First-principles data

compound & symmetry & case & method & remark & result & experiment \\
\hline
As$_{2}$Ba$_{2}$MnO$_{2}$Zn$_{2}$ & I4/mmm & - & DFT (r2SCAN) & doubtful: two programs disagree under PBEsol & c 19.49 Å & c = 19.478 Å \\
2H-CuAlO2 & P63/mmc & +1.6% biaxial strain in the (10-10) plane & hybrid DFT (HSE06) & - & c 11.47 Å; mass per unit volume 4.989 g/cm3; mean NN distance 1.894 Å; d$_{min}$(O–first shell) 1.892 Å; distance from O to its farthest first-shell neighbor 1.930 Å; strain component in the direction normal to (10$\bar{1}$0) -0.814 % & unstrained CuAlO2 (P63/mmc): a = 2.863, c = 11.314 Å; unstrained CuAlO2 (delafossite, R-3m): density 5.06 g/cm³ \\
F$_{3}$GeLi & R3m & - & DFT (r2SCAN) & doubtful: two programs disagree under PBEsol & c 7.183 Å & - \\
C$_{2}$GeSi & P$\bar{6}$m2 & -0.5% uniaxial strain along [11-20] & r2SCAN+D3(BJ) & - & c 6.990 Å; mass per unit volume 3.468 g/cm3; mean NN distance 1.813 Å; d$_{min}$(Si–first shell) 1.812 Å; distance from Si to its farthest first-shell neighbor 1.816 Å; ⟨ε$_{⊥}$⟩ 0.104 % & - \\
CeRbS$_{2}$ & R$\bar{3}$m & +1.2% uniaxial strain along [1-100] & DFT (PBEsol) & - & c 22.61 Å; mass per unit volume 4.199 g/cm3; mean NN distance 2.957 Å; d$_{min}$(Rb–first shell) 3.326 Å; distance from Rb to its farthest first-shell neighbor 3.333 Å; ⟨ε$_{⊥}$⟩ -0.273 % & unstrained CeRbS2 (α-NaFeO2 type, R-3m): a = 4.246, c = 22.8 Å (X-ray diffraction) \\
FeRh2In & P4/mmm & -1.5% uniaxial strain along [100] & DFT (r2SCAN) & - & c 6.258 Å; mass per unit volume 10.47 g/cm3; mean NN distance 2.649 Å; d$_{min}$(In–first shell) 2.770 Å; distance from In to its farthest first-shell neighbor 3.136 Å; ⟨ε$_{⊥}$⟩ 0.686 % & - \\
Ag8SF6 & R-3 & +1.5% biaxial strain in the (10-10) plane & DFT (r2SCAN) & - & c 10.04 Å; mass per unit volume 6.989 g/cm3; mean NN distance 2.209 Å; d$_{min}$(Ag–first shell) 2.175 Å; distance from Ag to its farthest first-shell neighbor 2.299 Å; strain component in the direction normal to (10$\bar{1}$0) -2.523 % & - \\
B$_{2}$BaO$_{6}$Zr & R$\bar{3}$ & - & DFT (r2SCAN) & doubtful & c 16.95 Å & - \\